Within DFT-r2SCAN, orthorhombic TlVO₃ (Pbcm, orthorhombic) (remark: without LO-TO splitting) is found to have a top zone-centre optical mode of 977 cm^-1. Within DFT-PBEsol, rhombohedral NiAl₆ (R3̄m, rhombohedral) (-3.6% biaxial strain in (0001), no Poisson relaxation) is found to have a mean nearest-neighbor separation of 2.593 Å, a minimum distance from Al to its nearest neighbors of 2.432 Å and a d_max from Al to its first coordination shell of 2.821 Å. Sn2Pt2S7Se (P3m1) was studied in DFT (LDA) (remark: doubtful: it includes the strain energy of another functional's geometry), where its enthalpy of formation equals -0.48 eV per atom. Within DFT-r2SCAN, CsSnBrI2 perovskite (P4/mmm) (-1.5% biaxial strain in the (001) plane) is found to have a strain component in the direction normal to (001) of 0.463 %. orthorhombic YAlO₃ (Imma, orthorhombic) was studied in DFT-r2SCAN, where its cell volume per atom equals 10.1 Å^3/atom. In experiments on YAlO3 (P63/mmc), the volume is 12.34 Å³/atom (diffraction). hexagonal Ru₉Pt (P6̄m2, hexagonal) (at 3 GPa) was studied in DFT-PBEsol, where its cell volume per atom equals 13.4 Å^3/atom. Al3PAs2 (Cm) was studied in DFT-PBE (remark: doubtful), where its average electron effective mass equals 0.32 m_e. tetragonal RuCuAl₂ (P4/mmm, tetragonal) (-1% equibiaxial strain in (100)) was studied in DFT-PBE, where its average DOS within approximately ±0.2 eV of the Fermi level equals 0.307 states/eV per atom, its mean Fermi velocity ⟨v_F⟩ equals 6.439 10⁵ m/s, its ΔE vs. the undeformed cell equals 2.016 meV per atom and its avg. in-plane stress (+ = tension) equals -2.389 GPa. C15 TaV2 (Fd-3m) (+2% uniaxial strain along [001]) was studied in DFT-r2SCAN, where its average DOS within approximately ±0.2 eV of the Fermi level equals 1.514 states/eV per atom, its ΔE vs. the undeformed cell equals 2.149 meV per atom and its uniaxial stress (tension positive) equals 2.682 GPa. tetragonal CaCo₂Ge₂ (I4/mmm, tetragonal) was studied in DFT-PBEsol, where its density equals 6.431 g cm⁻³, its mean nearest-neighbor separation equals 2.459 Å, its cell parameter a equals 3.915 Å, its c-axis length equals 10.21 Å and its average distance from the Co site to its 4 nearest neighbors equals 2.305 Å. In the lab, CaCo2Ge2 (I4/mmm) shows a = 4, c = 10.33 Å. monoclinic ordered Sc₀.₄In₀.₂Al₀.₄N (C2/m, monoclinic) was studied in DFT-PBEsol, where its average electron effective mass equals 0.56 m_e. Within DFT (LDA), GaAlPSb (R3m) (-2.25% biaxial strain in the (0001) plane) is found to have a theoretical band gap E_g of 0.00 eV.